DFT results

Ga4AlAs3N2 (space group #5) (at a pressure of 12 GPa) was studied in r²SCAN, where its lowest optical phonon at the zone centre (negative if imaginary) equals 109.1 cm⁻¹.
zinc-blende BP (space group F-43m) (+1.5% shear strain between [110] and [001]) was studied in SevenNet-0 (machine-learned potential), where its lowest optical phonon at the zone centre (negative if imaginary) equals 571.5 cm⁻¹.
Sc4InSnC2 (space group #187) was studied in SevenNet-l3i5 (machine-learned potential) (remark: without LO-TO splitting), where its highest zone-center phonon equals 513 cm⁻¹.
WNi3 (space group #194) was studied in optB88-vdW, where its formation energy equals -0.05 eV per atom.
Within rev-vdW-DF2, Cu5Sb (space group #12) is found to have a density of states within about 0.2 eV of the Fermi level of 0.280 states/eV per atom.
L12 Pt3In (space group #221) was studied in GGA-PBEsol, where its volume equals 15.9 Å³ per atom. Experimentally, it has a volume of 15.86 Å³/atom (diffraction).
LaAg2InO4 (space group #164) was studied in GGA-PBEsol, where its formation energy equals -1.54 eV per atom.
Within r²SCAN, ordered In0.75Al0.25 (space group #65) (remark: doubtful) is found to have a mean Fermi velocity of 12.53 10⁵ m/s.
ordered Sr0.5Ca0.5CuGa (space group #164) was studied in r2SCAN+D3(BJ)+SOC, where its formation energy equals -0.30 eV per atom.
CsRbSe (space group #216) was studied in GGA-PBEsol, where its electron effective mass equals 0.32 electron masses.
Within HISS, MAX-phase Ti2GaN is found to have a density of states within about 0.2 eV of the Fermi level of 0.313 states/eV per atom.
Within r²SCAN, ordered In0.2Al0.8Sb (space group #119) (-2.4% isotropic strain within the (001) plane) is found to have an energy relative to the unstrained cell of 9.555 meV/atom and a mean in-plane stress, positive in tension of -2.147 GPa.
NaLuRuH6 (space group #216) was studied in GGA-PBEsol, where its bulk modulus equals 76 GPa.
Ba3Zr2PbO9 (space group #164) (-2.25% isotropic strain within the (0001) plane) was studied in LAK, where its calculated smallest direct gap equals 3.952 eV.
Within HSE, ordered In0.25Ga0.25Al0.5P0.5Sb0.5 (space group #6) is found to have a mean distance from Ga to its 4 nearest neighbours of 2.568 Å and a mean distance from In to its 4 nearest neighbours of 2.669 Å.
Fe4Ga3 (space group #139) was studied in GGA-PBEsol (remark: without LO-TO splitting), where its highest zone-center phonon equals 275 cm⁻¹.